First-principles data

Formula	Symmetry	Case	Functional	Remark	Result	observed
WC-type TaC	P-6m2	-	DFT-PBEsol	-	mean density of states in a window of roughly ±0.2 eV centred on EF 0.809 states/eV per atom; Fermi-surface average of vF 3.758 10⁵ m/s; Hill-averaged shear modulus GH 146.6 GPa; Hill-averaged Young's modulus 380.2 GPa; elastic stiffness coefficient c11 536.3 GPa; elastic stiffness coefficient c12 183.9 GPa	TaC (Fm-3m): shear modulus = 221 GPa, Young's modulus = 560 GPa
HfWTiC₃	P3m1, trigonal	-	DFT-PBEsol	-	mean density of states in a window of roughly ±0.2 eV centred on EF 0.265 states/eV per atom; Hill-averaged shear modulus GH 210.6 GPa; Hill-averaged Young's modulus 511.6 GPa; elastic stiffness coefficient c11 569.2 GPa; elastic stiffness coefficient c12 141.3 GPa; elastic stiffness coefficient c13 183.1 GPa	-
B32 LiAl	-	20 GPa	DFT (r2SCAN)	doubtful	mean density of states in a window of roughly ±0.2 eV centred on EF 0.121 states/eV per atom	-
TiW₂N₃	P6̄m2, hexagonal	-	DFT-PBE	-	mean density of states in a window of roughly ±0.2 eV centred on EF 0.374 states/eV per atom	-
rocksalt TiN	-	-	PW91	-	mean density of states in a window of roughly ±0.2 eV centred on EF 0.409 states/eV per atom; Fermi-surface average of vF 7.223 10⁵ m/s; ħω_p (directional average) 7.842 eV; directionally averaged resistivity–mean free path product 5.958 10⁻¹⁶ Ω m²	plasma energy = 7 eV
B32 LiZn	-	-	DFT-PBEsol	-	mean density of states in a window of roughly ±0.2 eV centred on EF 0.305 states/eV per atom; Fermi-surface average of vF 10.14 10⁵ m/s; Hill-averaged shear modulus GH 30.26 GPa; Hill-averaged Young's modulus 75.11 GPa; elastic stiffness coefficient c11 65.90 GPa; elastic stiffness coefficient c12 39.52 GPa	-
AlB2-type NbB₂	-	-	DFT-PBE	-	mean density of states in a window of roughly ±0.2 eV centred on EF 0.340 states/eV per atom; Fermi-surface average of vF 8.169 10⁵ m/s	-
beta-MoB2	R-3m	-	DFT (r2SCAN)	-	mean density of states in a window of roughly ±0.2 eV centred on EF 0.299 states/eV per atom; ħω_p (directional average) 6.296 eV; ħω_p,ab 5.565 eV; Drude plasma energy ħω_p along the c axis 7.550 eV; directionally averaged resistivity–mean free path product 8.812 10⁻¹⁶ Ω m²; resistivity–mean free path product in the basal plane 10.45 10⁻¹⁶ Ω m²	-
ZrHfN₂	R3̄m, rhombohedral	-	vdW-DF2	-	mean density of states in a window of roughly ±0.2 eV centred on EF 0.316 states/eV per atom; Fermi-surface average of vF 8.503 10⁵ m/s	-
fluorite-type AuIn₂	-	[001] axis strained uniaxially by +0.5%	DFT-PBE	-	mean density of states in a window of roughly ±0.2 eV centred on EF 0.351 states/eV per atom; Fermi-surface average of vF 11.64 10⁵ m/s; E(ε) − E(0) 0.003 meV atom⁻¹; σ_uniaxial (tensile > 0) 0.183 GPa	-
anti-rutile Ti₂N	-	+3.6% biaxial strain in (001), no Poisson relaxation	DFT-PBEsol	-	mean density of states in a window of roughly ±0.2 eV centred on EF 0.504 states/eV per atom; ħω_p (directional average) 3.579 eV; ħω_p,ab 2.867 eV; Drude plasma energy ħω_p along the c axis 4.690 eV; directionally averaged resistivity–mean free path product 13.62 10⁻¹⁶ Ω m²; resistivity–mean free path product in the basal plane 20.97 10⁻¹⁶ Ω m²	-
TaV	Pm3̄m, cubic	-	DFT-PBEsol	-	mean density of states in a window of roughly ±0.2 eV centred on EF 1.691 states/eV per atom; Fermi-surface average of vF 4.305 10⁵ m/s; ħω_p (directional average) 8.386 eV; directionally averaged resistivity–mean free path product 3.772 10⁻¹⁶ Ω m²	-
B1 LaTe	-	-	DFT (LDA)	-	mean density of states in a window of roughly ±0.2 eV centred on EF 0.676 states/eV per atom; Fermi-surface average of vF 6.515 10⁵ m/s	-
α-Ta2C	P-3m1	+3% uniaxial strain along [0001]	DFT (r2SCAN)	-	mean density of states in a window of roughly ±0.2 eV centred on EF 0.222 states/eV per atom; E(ε) − E(0) 17.08 meV atom⁻¹; σ_uniaxial (tensile > 0) 12.91 GPa	-
TiTaSi₂	P4/mmm, tetragonal	-	DFT-PBE	-	mean density of states in a window of roughly ±0.2 eV centred on EF 0.575 states/eV per atom; Fermi-surface average of vF 4.197 10⁵ m/s	-
fluorite-type LuH2	Fm-3m	-	DFT-PBEsol	-	mean density of states in a window of roughly ±0.2 eV centred on EF 0.191 states/eV per atom; Fermi-surface average of vF 7.207 10⁵ m/s; ħω_p (directional average) 5.137 eV; directionally averaged resistivity–mean free path product 13.72 10⁻¹⁶ Ω m²	-
TaN	P-62m	-	DFT-PBEsol	-	mean density of states in a window of roughly ±0.2 eV centred on EF 0.096 states/eV per atom; ħω_p (directional average) 3.266 eV; ħω_p,ab 3.262 eV; Drude plasma energy ħω_p along the c axis 3.276 eV; directionally averaged resistivity–mean free path product 34.35 10⁻¹⁶ Ω m²; resistivity–mean free path product in the basal plane 33.38 10⁻¹⁶ Ω m²	-
Nb₃MoN₄	P6̄m2, hexagonal	-	DFT (LDA)	-	mean density of states in a window of roughly ±0.2 eV centred on EF 0.276 states/eV per atom	-
Be	P6₃/mmc, hexagonal	6 GPa	DFT (LDA)	-	mean density of states in a window of roughly ±0.2 eV centred on EF 0.049 states/eV per atom	-
bcc Nb	-	ε_biax = -1.5% in the (001) plane	DFT-PBEsol	-	mean density of states in a window of roughly ±0.2 eV centred on EF 1.468 states/eV per atom; Fermi-surface average of vF 5.721 10⁵ m/s; ħω_p (directional average) 9.498 eV; ħω_p,ab 9.580 eV; Drude plasma energy ħω_p along the c axis 9.331 eV; directionally averaged resistivity–mean free path product 3.789 10⁻¹⁶ Ω m²	unstrained Nb (Im-3m): plasma energy = 7.21 eV (from infrared Drude fit, optical), plasma energy = 7.91 eV (from infrared Drude fit, optical), product of resistivity and mean free path = 3.7 10⁻¹⁶ Ω m² (the empirical constant of Goodman and Kuhn)
SrAg₅	P6/mmm, hexagonal	-	DFT-PBE	-	mean density of states in a window of roughly ±0.2 eV centred on EF 0.414 states/eV per atom	-
hcp Ru	P6₃/mmc, hexagonal	9 GPa	DFT-PBE	-	mean density of states in a window of roughly ±0.2 eV centred on EF 0.684 states/eV per atom; Fermi-surface average of vF 7.731 10⁵ m/s	-
tetragonal HfH₂	-	ε_biax = +1.6% in the (001) plane	DFT (LDA)	-	mean density of states in a window of roughly ±0.2 eV centred on EF 0.144 states/eV per atom; ħω_p (directional average) 4.129 eV; ħω_p,ab 4.077 eV; Drude plasma energy ħω_p along the c axis 4.229 eV; directionally averaged resistivity–mean free path product 19.28 10⁻¹⁶ Ω m²; resistivity–mean free path product in the basal plane 19.88 10⁻¹⁶ Ω m²	-
NiCuSn	I4mm, tetragonal	-	DFT-PBEsol	-	mean density of states in a window of roughly ±0.2 eV centred on EF 0.380 states/eV per atom; Fermi-surface average of vF 7.312 10⁵ m/s; Hill-averaged shear modulus GH 32.31 GPa; Hill-averaged Young's modulus 89.90 GPa; elastic stiffness coefficient c11 148.5 GPa; elastic stiffness coefficient c12 130.5 GPa	-
Hf₂CN	P3̄m1, trigonal	-	DFT-PBEsol	-	mean density of states in a window of roughly ±0.2 eV centred on EF 0.293 states/eV per atom; Fermi-surface average of vF 5.446 10⁵ m/s; ħω_p (directional average) 4.561 eV; ħω_p,ab 3.803 eV; Drude plasma energy ħω_p along the c axis 5.786 eV; directionally averaged resistivity–mean free path product 13.81 10⁻¹⁶ Ω m²	-
ZrSi₂	Cmcm, orthorhombic	-	DFT (LDA)	-	mean density of states in a window of roughly ±0.2 eV centred on EF 0.223 states/eV per atom	-
rhombohedral Sb	R-3m	at 1 GPa	DFT-PBEsol	doubtful	mean density of states in a window of roughly ±0.2 eV centred on EF 0.096 states/eV per atom; ħω_p (directional average) 2.708 eV; ħω_p,ab 3.016 eV; directionally averaged resistivity–mean free path product 63.74 10⁻¹⁶ Ω m²; resistivity–mean free path product in the basal plane 53.83 10⁻¹⁶ Ω m²	-
CaGe₂	I4/mmm, tetragonal	-	DFT (r2SCAN)	-	mean density of states in a window of roughly ±0.2 eV centred on EF 0.447 states/eV per atom; Fermi-surface average of vF 5.894 10⁵ m/s	-
NaZnSb	P4/nmm	-	optB86b-vdW	-	mean density of states in a window of roughly ±0.2 eV centred on EF 0.116 states/eV per atom	-
LaIn₃	Pm3̄m, cubic	[110] axis strained uniaxially by +3%	PBE+D3(BJ)	-	mean density of states in a window of roughly ±0.2 eV centred on EF 0.526 states/eV per atom; E(ε) − E(0) 6.046 meV atom⁻¹; σ_uniaxial (tensile > 0) 2.212 GPa	-
AlB2-type ZrB₂	-	5 GPa	DFT-PBEsol	-	mean density of states in a window of roughly ±0.2 eV centred on EF 0.101 states/eV per atom; Hill-averaged shear modulus GH 254.5 GPa; Hill-averaged Young's modulus 581.0 GPa; elastic stiffness coefficient c11 618.4 GPa; elastic stiffness coefficient c12 66.90 GPa; elastic stiffness coefficient c13 145.2 GPa	ZrB2 (P6/mmm) at ambient pressure: shear modulus = 220 GPa (ceramic, >95% dense), Young's modulus = 489 GPa, C11 = 567.8 GPa (single crystal, 300 K), C13 = 120.5 GPa (single crystal, 300 K); ZrB2 (hexagonal, P6/mmm) at ambient pressure: C12 = 57 GPa
TaTiNbN₃	I4mm, tetragonal	in the unit cell of HfTiNbN₃	DFT (r2SCAN)	-	mean density of states in a window of roughly ±0.2 eV centred on EF 0.447 states/eV per atom; ħω_p (directional average) 8.363 eV; ħω_p,ab 9.187 eV; Drude plasma energy ħω_p along the c axis 6.405 eV; directionally averaged resistivity–mean free path product 5.820 10⁻¹⁶ Ω m²; resistivity–mean free path product in the basal plane 4.936 10⁻¹⁶ Ω m²	-